| formula | symmetry | system | observed | method | result |
|---|---|---|---|---|---|
| SeO2 | No. 19 | In on the Se site (In_Se), 1 in every 8 substituted | - | HSE06+D3 | lattice constant a 4.295 Å; lattice constant b 5.433 Å; lattice constant c 7.820 Å; mean distance from the doped site to its 3 nearest neighbours 2.122 Å; change in volume per atom -0.376 % |
| MgLa4Zn3 | Pmmm | Ca substituting for La (next to 6 La, 2 Mg and 6 Zn), 1 in 16 | - | DFT-r2SCAN | lattice constant a 3.802 Å; lattice constant b 5.369 Å; lattice constant c 10.74 Å; mean distance from the doped site to its 14 nearest neighbours 3.491 Å; change in volume per atom -0.462 % |
| Bi2Si2O7 | No. 12 | Sn on the Si site (Sn_Si), 1 in every 6 substituted | - | DFT-r2SCAN | lattice constant a 7.120 Å; lattice constant b 9.301 Å; lattice constant c 4.829 Å; mean distance from the doped site to its 4 nearest neighbours 1.935 Å; change in volume per atom 3.134 % |
| Ta8Pt | No. 139 | - | - | DFT-r2SCAN | lattice constant a 9.678 Å; lattice constant c 3.383 Å; density 17.21 g/cm³; mean distance to the nearest neighbour 2.833 Å; shortest distance between two atoms 2.833 Å |
| BaLa3In2 | No. 26 | - | - | DFT-r2SCAN | lattice constant a 5.668 Å; lattice constant b 10.09 Å; lattice constant c 7.310 Å |
| ZrRhAs | No. 62 | - | - | DFT-r2SCAN | lattice constant a 6.651 Å; lattice constant b 3.928 Å; lattice constant c 7.583 Å |
| TiBiAl2O6 | No. 146 | Hf on the Ti site (Hf_Ti), 1 in every 4 substituted | - | DFT-r2SCAN | lattice constant a 5.218 Å; lattice constant c 13.26 Å; mean distance from the doped site to its 6 nearest neighbours 2.127 Å; change in volume per atom 0.938 % |
| TaCu3Zn2 | No. 123 | Ti on the Ta site (Ti_Ta), 1 in every 4 substituted | - | DFT-r2SCAN | lattice constant a 2.813 Å; lattice constant c 9.975 Å; mean distance from the doped site to its 12 nearest neighbours 2.746 Å; change in volume per atom -0.420 % |
| Rb2SeBr4 | No. 139 | - | - | DFT-HSE06 | lattice constant a 7.779 Å; lattice constant c 9.238 Å |
| ordered Hf0.75Ti0.25S0.5Se1.5 | No. 12 | - | - | HSE06+D3 | lattice constant a 14.01 Å; lattice constant b 3.661 Å; lattice constant c 12.66 Å; density 6.429 g/cm³; mean distance to the nearest neighbour 2.566 Å; β of the conventional cell 116.8 ° |
| HfZrV4 | F-43m | Ti substituting for Hf, 1 in 4 | - | DFT-r2SCAN | lattice constant a 7.286 Å; mean distance from the doped site to its 16 nearest neighbours 3.010 Å; change in volume per atom -0.922 % |
| KNa2VO4 | No. 121 | Ba on the Na site (Ba_Na), 1 in every 8 substituted | - | DFT-r2SCAN | lattice constant a 5.761 Å; lattice constant c 7.485 Å; mean distance from the doped site to its 4 nearest neighbours 2.556 Å; change in volume per atom 4.072 % |
| KO2Cl | No. 63 | Br on the Cl site (Br_Cl), 1 in every 8 substituted | - | DFT-HSE06 | lattice constant a 6.188 Å; lattice constant b 6.527 Å; lattice constant c 7.491 Å; mean distance from the doped site to its 2 nearest neighbours 1.715 Å; change in volume per atom 0.553 % |
| MgSnBi2 | No. 122 | Pb on the Sn site (Pb_Sn), x_Pb = 25% | - | DFT-PBEsol | lattice constant a 6.742 Å; lattice constant c 13.27 Å; mean distance from the doped site to its 4 nearest neighbours 2.986 Å; change in volume per atom 1.095 % |
| Bi2O2S | No. 15 | Zr on the Bi site (Zr_Bi), 1 in every 16 substituted | - | DFT-PBEsol | lattice constant a 9.858 Å; lattice constant b 6.555 Å; lattice constant c 6.886 Å; mean distance from the doped site to its 3 nearest neighbours 2.029 Å; change in volume per atom -1.493 % |
| RaSr2S3 | No. 164 | - | - | DFT-HSE06 | lattice constant a 4.391 Å; lattice constant c 10.82 Å; density 4.569 g/cm³; mean distance to the nearest neighbour 3.084 Å; shortest distance between two atoms 3.054 Å |
| BaTiPt | No. 129 | - | - | DFT-r2SCAN | lattice constant a 4.549 Å; lattice constant c 7.718 Å; density 7.907 g/cm³; mean distance to the nearest neighbour 2.895 Å; shortest distance between two atoms 2.573 Å |
| CaV2O6 | No. 12 | - | a = 10.063, b = 3.674, c = 7.04 Å (powder, synchrotron X-ray diffraction, on the paper's own axes) | DFT-r2SCAN | lattice constant a 10.14 Å; lattice constant b 3.636 Å; lattice constant c 7.131 Å |
| ordered AlP0.125As0.375Sb0.5 | No. 160 | Te on the Sb site (Te_Sb) (site 3 of 4), x_Te = 25% | - | DFT-r2SCAN | lattice constant a 4.156 Å; lattice constant c 83.00 Å; mean distance from the doped site to its 4 nearest neighbours 2.714 Å; change in volume per atom 0.307 % |
| wurtzite-kesterite Cu2ZnSiS4 | - | Ag on the Zn site (Ag_Zn), 1 in every 4 substituted | - | DFT-r2SCAN | lattice constant a 6.153 Å; lattice constant b 6.408 Å; lattice constant c 9.601 Å; mean distance from the doped site to its 4 nearest neighbours 2.479 Å; change in volume per atom 1.178 % |
| C15 NbCo2 | Fd-3m | Bi substituting for Co, 1 in 16 | - | DFT-r2SCAN | lattice constant a 6.783 Å; mean distance from the doped site to its 6 nearest neighbours 2.528 Å; change in volume per atom 4.963 % |
| RbTaP2O8 | No. 12 | N on the O site (N_O) (site 2 of 3), 1 in every 24 substituted | - | DFT-r2SCAN | lattice constant a 8.636 Å; lattice constant b 5.248 Å; lattice constant c 8.481 Å; mean distance from the doped site to its nearest neighbour 1.585 Å; change in volume per atom 0.937 % |
| V6PtGa | No. 200 | - | - | DFT-r2SCAN | lattice constant a 4.769 Å |
| GaPSe3Te | No. 1 | - | - | DFT-r2SCAN | lattice constant a 5.924 Å; lattice constant b 6.105 Å; lattice constant c 6.287 Å |